Calculated properties

crystal & space group & system & method & result & lab value \\
\hline
ZrBr & R-3m & - & r2SCAN+D4 & net spin moment 0.00 Bohr magnetons per atom & - \\
hexagonal gallium monosulfide & - & - & r2SCAN+rVV10 & volume 21.5 Å³/atom & volume 21.57 Å³/atom (diffraction) \\
Ca2Sn3O8 & C2/m & - & DD-r2SCANH with spin-orbit coupling & computed band gap 5.77 eV & - \\
In$_3$Si$_{23}$ (indium silicide) & Pm$\bar{3}$n & (210) slab & r2SCAN meta-GGA & work function φ 4.36 eV & - \\
TiTa$_2$Se$_4$ (titanium tantalum selenide) & C2/m & - & r2SCAN+rVV10 & K$_0$ 99 GPa & - \\
AgGaSnS4 & I-4 & (001) surface & r2SCAN+rVV10 & E$_{surf}$ 0.42 J/m2 & - \\
CaPd3O4 & Pm-3n & - & r2SCAN meta-GGA & formation enthalpy -1.35 eV atom⁻¹ & - \\
Ca$_2$FeTaO$_6$ (calcium iron tantalum oxide) & P2$_1$/m & - & r2SCAN meta-GGA & maximum magnetic moment on an individual atom 3.87 μ_B; spontaneous magnetization 0.00 T; energetic preference for ferromagnetism over the lowest-lying alternative ordering -130 meV per magnetic atom & - \\
Cu3Au13 & Amm2 & - & r2SCAN, with independent particles & film k at 193 nm 1.32; real part of the film's complex refractive index at 193 nm 1.58 & - \\
AlGeSe$_3$ & P$\bar{3}$1m & - & HSE06 hybrid DFT & computed band gap 1.96 eV & - \\
Sr$_3$Al$_2$O$_6$ (tristrontium aluminate) & I4/mmm & - & r2SCAN meta-GGA & net spin moment 0.00 Bohr magnetons per atom & - \\
Ca$_3$Ni$_4$As$_4$ (calcium nickel arsenide) & Immm & - & r2SCAN meta-GGA & principal plasma energy ratio ħω_p,mid/ħω_p,max 0.97; solar absorption efficiency of a flat surface 56 %; light transmittance τ$_v$ of a layer of thickness 10 nm under daylight illumination 42 %; −Re(ε)/Im(ε) at a wavelength of 633 nm 0.00; 633 nm reflectivity 40 %; polarization-dependent reflectance difference (633 nm) 15 points & - \\